- orthorhombic ZrTe<sub>5</sub> (zirconium pentatelluride) in Cmcm, #63: r2SCAN+D3(BJ) D<sub>calc</sub> 5.976 g/cc, average nearest-neighbour interatomic distance 2.885 Å, lattice parameter a 4.013 Å, lattice parameter b 14.75 Å, cell length c 13.69 Å, average first-shell bond length around the Te site 3.030 Å [observed: density 6.102 g/cm³ (X-ray lattice constants), a = 3.96, b = 14.5, c = 13.78 Å (powder X-ray diffraction, on the paper's own axes)]
- orthorhombic Co<sub>14</sub>FePt in Amm2, #38: PET-OMat-S (machine-learned potential) volume 11.3 A^3/atom
- triclinic C<sub>6</sub>H<sub>8</sub>N<sub>10</sub>O<sub>10</sub> in P-1, #2, -0.8% biaxial strain parallel to (010): B3PW91 calculated band-gap energy 3.91 eV
- tetragonal CS<sub>2</sub> (carbon bisulfide) in P4<sub>2</sub>/mnm, #136: rMS-RPBEl (remark: doubtful) orientationally averaged effective hole mass (harmonic average) 1.024 m_e
- Mg2Cd4Se5S in P1: PBEsol orientationally averaged effective hole mass (harmonic average) 0.286 m_e
- trigonal Ni<sub>3</sub>Si<sub>4</sub>Zr<sub>2</sub> in P-3m1, #164: SCAN (remark: doubtful: the average over energy may be far from the value at the Fermi level itself, and can even change the other way) DOS within ~0.2 eV of E<sub>F</sub> 0.382 states/eV per atom
- tetragonal GeMn<sub>4</sub>Nb<sub>2</sub>Si in P4/mmm, #123: HSE06 enthalpy of formation 0.57 eV per atom
- Co5CuAl4 in P4/mmm, at 10 GPa: rVV10 net spin moment 0.05 Bohr magnetons per atom
- C3H9ClSi in P21/m, +1% biaxial strain in the (100) plane: HSE12s calculated minimum direct band gap 7.295 eV
- monoclinic Ca<sub>2</sub>O<sub>8</sub>V<sub>3</sub> in C2/m, #12, (001) in-plane biaxial strain of +1.5%, no out-of-plane cell relaxation: HSE06 average nearest-neighbour interatomic distance 1.914 Å, shortest Ca nearest-neighbour distance 2.339 Å, maximum distance from Ca to its first-shell neighbors 2.458 Å
- trigonal Hg<sub>3</sub>Mg<sub>3</sub>S<sub>4</sub>Se<sub>2</sub> in P3m1, #156: PET-OMAD-S (machine-learned potential) lowest zone-centre optic mode frequency (negative when imaginary) 16.62 1/cm
- hexagonal Ni<sub>3</sub>Si<sub>2</sub>Ti in P-6m2, #187: MACE-MPA-0 (machine-learned potential) (remark: without LO-TO splitting) highest optical phonon frequency at Γ 408 1/cm